{"compound": "breaking of the Ga-P bond in a cluster model of GaP, Ga(OH)2(H2O)-PH2, on reaction with OH⁻ in the aqueous phase", "system": "no further explicit waters, etchant at 1 mol/L, hydrolysis", "method": "DLPNO-CCSD(T)/CBS//B3LYP-D4 plus ωB97M-V/SMD solvation", "remark": "this method missed its lab check; includes the metal's uptake of water; the metal may hold too few waters; with so few waters the separated reactants lie too high, so the etchant seems too reactive", "Gibbs free energy of association of the separated reactants into the reactant complex at 25 °C [kJ/mol]": -95.9, "free-energy barrier from the separated reactants for Ga–O bond formation and Ga–P bond cleavage with hydrogen transfer at 25 °C [kJ/mol]": 3.9, "Gibbs free energy change from the separated reactants to the product complex at 25 °C [kJ/mol]": -107.3}
{"compound": "one Ar atom on free-standing monolayer h-BN with a six-atom hole (one ring) whose 6 rim atoms each carry one H", "method": "RPBE-D3(0) on r²SCAN+rVV10 geometries", "remark": "r2SCAN+rVV10 missed its lab check on the few such cases measured; partly strain, at r2SCAN+rVV10's lattice constant", "potential energy at the permeation saddle point relative to infinite gas–sheet separation [eV]": 1.45, "penetration barrier relative to the physisorption minimum [eV]": 1.55}
{"compound": "amorphous InGaZnO4 (cooled at 270 K/ps)", "system": "Ga atom (bonded to 4 O; 3.80 Å from the defect) at an O vacancy holding two H (charge +2; as one H on metal and a hydroxyl; the missing O was bonded to 2 In, 1 Ga and 1 Zn; nearest metals Ga at 1.7 Å, Zn at 2.2 Å, In at 2.3 Å, In at 2.3 Å and In at 3.7 Å)", "method": "r2SCAN meta-GGA", "remark": "such values missed their lab check; a learned potential made the glass", "C_Q (e²qQ/h) of ⁷¹Ga [MHz]": -12.7, "quadrupolar asymmetry": 0.89}
{"compound": "gas-phase reaction Ta(OtBu)5 + NH3 → Ta(NH2)(OtBu)4 + tBuOH", "method": "PBE0-D3(BJ)", "remark": "not checked against measurements; the saddle lies below the separated products; the barrier from the reactants' complex may be much higher", "single-step enthalpy barrier at 298 K from separated reactants [kJ/mol]": 10.9, "ΔS‡ (298 K, 1 bar), one step, relative to separated reactants [J/(mol K)]": -171}
{"compound": "Os on W's site in free-standing monolayer 2H-WSe2", "method": "HSE06 hybrid DFT", "remark": "such values missed their lab check", "transition level ε(2+/+) measured from the VBM [eV]": -0.07, "transition level ε(2+/+) measured down from the CBM [eV]": 2.15, "charge-state transition energy E(+2/+1) on the absolute vacuum scale [eV]": -5.55, "transition level ε(+/0) measured from the VBM [eV]": 0.69, "transition level ε(+/0) measured down from the CBM [eV]": 1.39, "charge-state transition energy E(+1/0) on the absolute vacuum scale [eV]": -4.79}
{"compound": "α-Al2O3", "space_group": "No. 167", "system": "Al vacancy defect paired with a C-for-Al substitution, charge -1, spin 1/2, about C1 symmetry, nucleus: Al with 6 O at 1.89 to 1.95 Å, part of the defect, 5.84 Å from the atom with the most spin", "method": "DD-PBE0 on HSE06 geometries", "remark": "the isotropic part lacks core polarization", "isotropic ²⁷Al HFCC [MHz]": 0.00, "b(²⁷Al) = (A∥ − A_iso)/2 [MHz]": 0.10}
{"compound": "gas-phase reaction GeH2Cl2 → GeHCl2 + H", "method": "a collision-limit estimate on CCSD(T)//PBE0-D3(BJ)", "remark": "not checked against measurements", "upper limit of log10 k∞ (k∞ in s⁻¹) at 200 °C": -20.9, "upper limit of log10 k∞ (k∞ in s⁻¹) at 300 °C": -14.2, "upper limit of log10 k∞ (k∞ in s⁻¹) at 400 °C": -9.6}
{"compound": "tetragonal (P42/nmc) HfO2 with Ce on 6.25% of the cation sites", "system": "clamped to the polar phase's (111) plane at +2% biaxial strain, in its own lowest orientation, one quasi-random Hf30Ce2O64 cell", "method": "GGA-PBEsol", "remark": "the same calculation in r2SCAN+rVV10 missed its lab check; the tetragonal cell is distorted, and is tetragonal only on average", "εr^S (static, mean)": 26.9, "static κ normal to the film at fixed strain, fourfold axis about 55° off the film normal": 25.7, "lowest principal static dielectric constant at constant strain": 20.4, "middle principal static relative permittivity at fixed strain": 29.2, "largest principal static dielectric constant at fixed strain": 31.2}
{"compound": "cubic Mo", "space_group": "No. 229", "system": "(411) surface plane, vicinal to (211), no surface reconstruction", "method": "RPBE on rescaled PBEsol geometries", "remark": "not checked against measurements", "electron work function [eV]": 3.64, "lab value": "Mo (Im-3m): work function 4.39 eV (experimental value from the review of Kawano)"}
{"compound": "gas-phase dissociative electron attachment e⁻ + Ru(allyl)I(CO)2 → Ru(allyl)I(CO)⁻ + CO", "method": "ωB97M-V//ωB97X-D3(BJ)", "remark": "not checked against measurements", "thermodynamic threshold (T = 0 K) [eV]": -0.75}
{"compound": "aqueous cleavage of the Sn-O bond of Sn(CH3)(OH)2-OSn(OH)2CH3 (a cluster model of a tin-oxo resist) by OH⁻", "system": "hydrolysis in 1 M etchant with 3 extra explicit solvent waters", "method": "B3LYP-D4/C-PCM", "remark": "this method missed its lab check; rough, as its top isn't a saddle; the metal has fewer neighbors than in many solids, so may react far more easily than its film; the metal may hold too few waters; ωB97M-V's barriers on metals are below measured ones; forms with a further bridge, which can be much lower, were left out", "free energy rise between the two structures that determine the ωB97M-V barrier (25 °C) [kJ/mol]": 26.8}
{"compound": "Hi• bound to lattice nitrogen at the (21-30) 180° domain boundary of wurtzite AlN", "system": "IDB* inversion domain boundary, kinks every 2½ unit cells, wall step by motion of these kinks, defect charge +1, 1 defect per 82 Å² of wall", "method": "r²SCAN on r²SCAN+rVV10 geometries", "remark": "not checked against measurements; the defect partly reverses its neighbours; uncorrected for its images' field, which can attract the wall", "Eb to the domain wall (positive if attractive) [eV]": 0.523, "absolute energy difference between the two domains [eV]": 0.000}
{"compound": "one rhenium atom on an unsupported, defect-free monolayer of InSe", "system": "adsorbed state, 64-atom supercell of the sheet", "method": "HSE06+rVV10 on r²SCAN+rVV10 geometries", "remark": "the spin state depends on the k-mesh", "E_HOMO vs. vacuum level on the side with the atom [eV]": -4.28, "energy of the lowest unoccupied state referenced to the atom-side vacuum level [eV]": -3.90}
{"compound": "an isolated pair of neutral H and Ni atoms", "system": "lowest electronic state found, relative to the separate atoms", "method": "scalar-relativistic r²SCAN", "remark": "not checked against measurements", "pair interaction energy at an interatomic distance of 0.05 Å [eV]": 5570.4, "pair interaction energy at an interatomic distance of 0.07 Å [eV]": 3514.3, "pair interaction energy at an interatomic distance of 0.1 Å [eV]": 2074.0, "pair interaction energy at an interatomic distance of 0.125 Å [eV]": 1459.6, "pair interaction energy at an interatomic distance of 0.15 Å [eV]": 1078.1, "pair interaction energy at an interatomic distance of 0.2 Å [eV]": 636.7}
{"compound": "clean (110) surface of tungsten", "system": "S atom (bonded to 2 C, and to W of the surface) of intact adsorbed thiophene, adsorbed at an areal density of 0.88/nm²", "method": "r²SCAN ΔSCF on r²SCAN+rVV10 geometries", "remark": "not checked against measurements; at best metastable, as a reacted form is lower", "core-level S 2p3/2 binding-energy shift (relative to S bonded to 2 C in gaseous thiophene, after adding the adsorbate-free surface's work function) [eV]": -1.64, "initial-state part of the S 2p3/2 shift (relative to S bonded to 2 C in gaseous thiophene, after adding the adsorbate-free surface's work function) [eV]": 1.53, "final-state (screening) part of the S 2p3/2 shift (relative to S bonded to 2 C in gaseous thiophene, after adding the adsorbate-free surface's work function) [eV]": -3.17}
{"compound": "individual Ca atom on a free-standing 1H-WS2 membrane with a single-atom W vacancy", "method": "RPBE on r²SCAN+rVV10 geometries", "remark": "not checked against measurements; leaving the opening costs more", "cross-layer diffusion barrier from the global-minimum site [eV]": 1.63}